Computed values

compound & space group & theory & result & lab value \\
\hline
TiRuGe & Ima2 & r²SCAN & states at the Fermi level 0.30 per eV per atom & - \\
La6AgSe5 & C2/m & r²SCAN+rVV10 & nearest neighbours (La–Se) 3.01 Å; nearest neighbours (Ag–La) 3.10 Å & - \\
Ca4SnS5 & I4 & r²SCAN & distance to the next valence band 2.02 eV & - \\
CsBa2Mn2H11 & I4/mmm & r²SCAN & plasma frequency 0.71 eV; rms Fermi velocity 2.05 ×10⁵ m/s; resistivity times mean free path 212 ×10⁻¹⁶ Ω m²; lowest plasma frequency 0.68 eV; highest plasma frequency 0.73 eV; resistivity times mean free path along best axis 199 ×10⁻¹⁶ Ω m² & - \\
HoD3-type TmH3 & - & r²SCAN & interband ε2 (3 eV) 6.8; interband ε2 (5 eV) 6.6 & - \\
ZnS & P63mc & r²SCAN & bulk over shear modulus 2.20; longitudinal sound speed 5.53 km/s; transverse sound speed 2.94 km/s; mean sound speed 3.29 km/s; Debye temperature 363 K; minimum lattice thermal conductivity 0.87 W/(m K) & ZnS (F-43m): transverse speed of sound 2.78 km/s (from the shear modulus and density); ZnS (phase not stated): longitudinal speed of sound 5.47 km/s; ZnS (sphalerite, F-43m): Debye temperature 341 K (0 K) \\
Zn2Te3O8 & C2/c & r²SCAN & electrons per atom (filled shells, Zn 3d) 9.9; band centre from the valence band top (filled shells, Zn 3d) -4.12 eV; electrons per atom (filled shells, Te 5s) 1.4; band centre from the valence band top (filled shells, Te 5s) -8.18 eV; electrons per atom (filled shells, Te 5p) 1.9; band centre from the valence band top (filled shells, Te 5p) -4.09 eV & - \\
Pt3SnBi2 & Cmcm & r²SCAN & nearest neighbours (Pt–Sn) 2.74 Å; nearest neighbours (Pt–Pt) 2.77 Å; nearest neighbours (Pt–Bi) 2.85 Å & - \\
SrPt3Si2 & P63/mmc & r²SCAN & states at the Fermi level 0.39 per eV per atom & - \\
MgSn(PO4)2 & C2/m & r²SCAN & electron mass (along b) 0.48 m_e; electron mass (along [10−1]) 0.65 m_e; electron mass (at 10° from [101]) 0.69 m_e & - \\
Sr3Ru2Ge7 & Cmmm & r²SCAN & mean Bader basin volume (Sr) 18.0 Å³; mean Bader basin volume (Ru) 21.4 Å³; mean Bader basin volume (Ge) 23.1 Å³ & - \\
HoMnO3 & P63cm & r²SCAN+U shifted to the HSE06 gap & refractive index at long wavelengths 2.08; electronic permittivity 4.32; refractive index at 589 nm 2.18; birefringence at long wavelengths 0.098; birefringence at 589 nm 0.059; onset of direct absorption at 1 per μm 2.63 eV & - \\
CaPdO3 & P6322 & r²SCAN & electron mass (in the ab plane) 7.1 m_e; electron mass (along c) 1.5 m_e & - \\
Rb3MgHg2F9 & P-3m1 & r²SCAN & field gradient Vzz (Mg) 0.104 ×10²¹ V/m²; field gradient's asymmetry (Mg) 0.00; quadrupole coupling size (Mg) 0.503 MHz; highest NQR line (Mg) 0.151 MHz & - \\
CsPuF5 & C2/c & r²SCAN & calculated least direct gap 1.29 eV; calculated band gap with spin-orbit coupling 1.16 eV & - \\
Ba2BiV3O11 & P21/c & r²SCAN & field gradient Vzz (Bi) -20.4 ×10²¹ V/m²; field gradient's asymmetry (Bi) 0.25; quadrupole coupling size (Bi) 208 MHz; highest NQR line (Bi) 34.5 MHz & - \\